Calculated properties

Li3Zr2Ir3B (space group R3m), C substituting for B, 1 in 4
functional: GGA-PBEsol
N(E) within ~0.4 eV of E$_F$: 0.476 states/eV per atom

MgZnO2 (space group R-3m), (10-10) surface, 5.3 Å film
functional: HSE06@PBE
theoretical E$_g$^dir: 2.842 eV
lab value: MgZnO2 (alloy, P63mc): band gap = 4.5 eV (film)